Simulation summary

When Cu2SiO3 (Cmc21) (-0.8% biaxial strain in the (100) plane) is calculated with HSE06+D3(BJ), the calculated smallest direct gap is 2.898 eV, the energy relative to the unstrained cell is 0.819 meV/atom and the mean in-plane stress, positive in tension is -1.067 GPa.
When Zn2SSe (P3m1) (+1% biaxial strain in the (0001) plane, other dimensions held) is calculated with DFT-HSE06, the calculated smallest direct gap is 2.629 eV.
When Ag2InGaTe4 (I-4) (at 8 GPa) is calculated with evGW@r²SCAN, the calculated smallest direct gap is 1.646 eV. Measurements on AgGa0.5In0.5Te2 (alloy, I-42d) find a band gap of 1.16 eV (film, 295 K, optical absorption edge).
We ran DFT-HSE06 on InGaAl3N5 (R3m) and found that its calculated smallest direct gap is 2.258 eV.
We ran DFT-HSE06 on ZnAl2SnP4 (I-42m) and found that its calculated smallest direct gap is 2.320 eV and its hole mass (harmonic mean over directions) is 0.280 m_e.
We ran r²SCAN+D3(BJ)-ATM on Cd3Mg3S2Se4 (P3m1) and found that its calculated smallest direct gap is 1.831 eV.
When Al5P2As2Sb (I-4m2) is calculated with DFT (LDA), the calculated smallest direct gap is 1.051 eV.
When CdZn2STe2 (I-4m2) (-3% uniaxial strain along [001]) is calculated with DD-PBE0, the calculated smallest direct gap is 1.751 eV.
We ran evGW0@r²SCAN on rubidium azide (RbN3) (R-3m) and found that its calculated smallest direct gap is 7.416 eV.
We ran B3PW91 on Ba4SrTe5 (R-3m) (+2.4% uniaxial strain along [0001]) and found that its calculated smallest direct gap is 3.210 eV.
When GaAsSSe3 (P1) (on the lattice of InAsSSe3) is calculated with optB88-vdW, the calculated smallest direct gap is 0.999 eV.
We ran DFT (LDA) on Ba2Sr2AsSbI2 (P2/m) (on the lattice of Ba2Sr2AsSbBr2) and found that its calculated smallest direct gap is 0.739 eV.
We ran M06-SX on Cs2SrCaI2Br4 (I4/mmm) and found that its calculated smallest direct gap is 5.203 eV and its hole mass (harmonic mean over directions) is 1.227 m_e.
We ran vdW-DF2 on ZnSc4P4S (R3m) and found that its calculated smallest direct gap is 1.499 eV.
We ran TASK on chalcopyrite-type zinc silicon diphosphide (at 5 GPa) and found that its calculated smallest direct gap is 1.862 eV. As measured, ZnSiP2 (I-42d) at ambient pressure has a smallest direct gap of 3.03 eV (80 K, thermoreflection).
When Ba2SrCdS4 (P2/m) is calculated with r²SCAN+SOC, the calculated smallest direct gap is 2.333 eV.
When In6GaP3As4 (R3m) is calculated with DFT-HSE06, the calculated smallest direct gap is 0.673 eV and the hole mass (harmonic mean over directions) is 0.140 m_e.
We ran HLE16 on strontium aluminum niobate (Sr2AlNbO6) (Fm-3m) (+1% biaxial strain in the (111) plane) and found that its calculated smallest direct gap is 3.041 eV.
When LiCu2BiS4 (I-42m) is calculated with HSE12 (remark: doubtful), the calculated smallest direct gap is 0.663 eV.
We ran DFT-PBEsol on In2GaAlAs3P (Cm) (-2% biaxial strain in the (001) plane) and found that its calculated smallest direct gap is 0.473 eV.
We ran DFT-HSE06 on GaAl3Sb4 (P-4m2) and found that its calculated smallest direct gap is 1.537 eV.
When CN (Pnnm) (-0.5% uniaxial strain along [010]) is calculated with WC, the calculated smallest direct gap is 4.753 eV.
We ran HSE06+D3(BJ) on ZrTiS4 (P-3m1) (-2.25% biaxial strain in the (0001) plane) and found that its calculated smallest direct gap is 1.273 eV.
When MgGePAs (I2_12_12_1) is calculated with DFT-HSE06, the calculated smallest direct gap is 1.964 eV.
When Sn2Ge2S3Se (Cm) is calculated with DFT-HSE06, the calculated smallest direct gap is 0.207 eV.
We ran HSEsol on half-Heusler NbRuSb (F-43m) and found that its calculated smallest direct gap is 2.305 eV.
When Sr2SnI6 (C2/m) is calculated with HSE06+D3(BJ), the calculated smallest direct gap is 3.125 eV, the hole mass (harmonic mean over directions) is 0.860 m_e, the shear modulus (Hill average) is 7.01 GPa, the Young's modulus (Hill average) is 18.27 GPa and the Poisson's ratio (Hill average) is 0.304.
We ran DFT-PBEsol on Ca2Zn3Se5 (R3m) and found that its calculated smallest direct gap is 1.323 eV.
We ran DFT-r2SCAN on LuBiO4 (C2/c) and found that its calculated smallest direct gap is 1.062 eV.
When InAl2BP4 (R3m) is calculated with LAK, the calculated smallest direct gap is 0.796 eV.
When sodium hexafluorozirconate(IV) (Na2ZrF6) (P-62m) is calculated with HSE03, the calculated smallest direct gap is 8.835 eV.
When Li2TlRhO4 (P2/m) is calculated with DD-r²SCANH, the calculated smallest direct gap is 2.591 eV.